Simulation summary

Calculations on a neutral Ti vacancy (site 3 of 3) in Ti$_{2}$ZrN$_{3}$ (space group No. 10) (24-atom cell, chemical potentials of the pure elements) with MACE-MPA-0 (machine-learned potential) yield a formation energy of 3.9 eV.

Calculations on the (10$\bar{1}$0) surface plane of Al$_{3}$In$_{3}$SbP$_{2}$As$_{3}$ (space group No. 157) (film 12.4 angstroms in thickness) with HSE06@PBE yield a calculated minimum direct band gap of 1.857 eV.

With PET-MAD-S 1.6 (machine-learned potential), we obtain for AlGa$_{2}$InP$_{4}$ (space group No. 38) a volume of 22 A^3/atom.

Experimentally, GaN (F-43m) has a band gap of 3.24 eV (zincblende, 300 K, direct). With PBE0@PBE, we obtain for zinc-blende GaN (space group No. 216) a calculated minimum direct band gap of 3.670 eV.

With GGA-PBE, we obtain for the (001) surface plane of Nb$_{3}$N$_{5}$ (space group No. 63) (film 10.3 angstroms in thickness) an E$_{vac}$ − E$_{VBM}$ of 4.7 eV.

With r2SCAN+rVV10, we obtain for C replacing N (next to 1 Nb and 5 Ti) in NbTi$_{3}$N$_{4}$ (space group No. 65) (25% C doping) a density of states within about 0.4 eV of the Fermi energy of 0.353 states/eV per atom.

Calculations on the (10$\bar{1}$0) surface plane of TiSiC$_{2}$ (space group No. 186) (film 11.2 angstroms in thickness) with LDA yield an E$_{vac}$ − E$_{VBM}$ of 5.1 eV.

With GGA-PBEsol, we obtain for the (100) surface plane of ZrHfSe$_{4}$ (space group No. 119) (film 5.3 angstroms in thickness) an E$_{vac}$ − E$_{VBM}$ of 5.8 eV.

In experiments on CdTl2GeTe4 (I-42m), a = 8.383 Å. With r²SCAN, we obtain for CdTl$_{2}$GeTe$_{4}$ (space group No. 121) a lattice parameter a of 8.575 Å, a lattice constant c of 7.163 Å, a calculated density of 6.962 g cm⁻³, an average nearest-neighbor distance of 2.887 Å and a smallest interatomic separation of 2.622 Å.

With GGA-PBEsol, we obtain for AuLaGe (space group No. 186) a density of states within about 0.4 eV of the Fermi energy of 0.279 states/eV per atom.

In experiments on SnO2 (phase not stated), the electron affinity is 4.3 eV (conduction band minimum relative to vacuum). With GGA-PBEsol, we obtain for the (010) surface plane of SnO$_{2}$ (space group No. 61) (film 4.8 angstroms in thickness) an E$_{vac}$ − E$_{CBM}$ of 5.8 eV.

With PBE+D3, we obtain for the (100) surface of Mg2SnSiN4 (space group I-4) (11.8 Å film) (remark: doubtful: it includes the strain energy of another functional's geometry) a specific surface energy of 3.1 J m-2.

Calculations on NbMo (space group Cmmm) with AM05 yield a density of states within about 0.2 eV of the Fermi energy of 0.646 states/eV per atom and an average v$_{F}$ of 7.413 10⁵ m/s.

Calculations on GaAl$_{5}$As$_{6}$ (space group No. 157) with GGA-PBEsol yield a G$_{Hill}$ of 38.30 GPa, a Hill Young's modulus E$_{H}$ of 97.63 GPa and a ΔE$_{mix}$ vs. P63mc GaAs and P63mc AlAs of 1.585 meV atom⁻¹.

Calculations on zinc-blende CdTe with GGA-PBE yield a highest Γ-point phonon frequency of the simulation cell of 149.4 cm-1.

Calculations on neutral W on the Te site in a sheet of WSeTe (36 atoms/cell) with r²SCAN yield a separation of the outermost nuclei along the surface normal of 3.570 Å, an average nearest-neighbor outward relaxation at the defect site of 0.156 Å and a largest displacement magnitude among host-lattice atoms of 0.159 Å.

Calculations on Bi replacing Nb (next to 2 C and 4 N) in Nb$_{2}$Ti$_{3}$CN$_{4}$ (space group No. 8) (1 of 6 replaced) with r²SCAN yield a lattice parameter a of 10.29 Å, a lattice constant b of 3.095 Å, a lattice constant c of 7.624 Å, a mean dopant–neighbour distance over the 6 closest atoms of 2.340 Å and a change in average atomic volume of 3.757 %.

Calculations on the neutral Cd vacancy (VCd) (next to 3 Se and 1 Te) in Cd3SSeTe (space group P3m1) (24 atoms per supercell, pure elements as reference) with PBE+D3(BJ) (remark: doubtful: it includes the strain energy of another functional's geometry) yield a formation energy of 2.9 eV.

Calculations on H replacing O in MnO$_{2}$ (space group No. 102) (1 of 24 replaced) with r²SCAN yield a net magnetic moment of the simulation cell (spin only) of 1 Bohr magnetons and a largest on-site spin moment of 2.895 Bohr magnetons.

Calculations on the (0001) surface plane of alpha-Ga$_{2}$O$_{3}$ (space group No. 167) (film 9.1 angstroms in thickness) with GGA-PBE yield a specific surface energy of 0.9 J m-2.

Calculations on Ta2W2Mo2As5P (space group Cm) with SevenNet-l3i5 (machine-learned potential) yield a formation energy of -0.3 eV atom⁻¹.

With GGA-PBE, we obtain for I substituting for Te in PtTe2 (space group P-3m1) (1 in 18) (remark: doubtful: the average over energy may be far from the value at the Fermi level itself, and can even change the other way) a density of states within about 0.4 eV of the Fermi energy of 0.394 states/eV per atom.

With r2SCAN+D3(BJ), we obtain for a freestanding sheet of TiHf$_{2}$S$_{6}$ (space group No. 12) (1L) an average nearest-neighbor distance of 2.476 Å, a separation of the outermost nuclei along the surface normal of 2.917 Å, a lattice parameter a of 3.563 Å and a lattice constant b of 18.48 Å.

With PET-MAD-S 1.6 (machine-learned potential), we obtain for Be replacing B in Al$_{2}$InBSb$_{4}$ (space group No. 160) (1 of 4 replaced) a substitutional energy of -1.5 eV.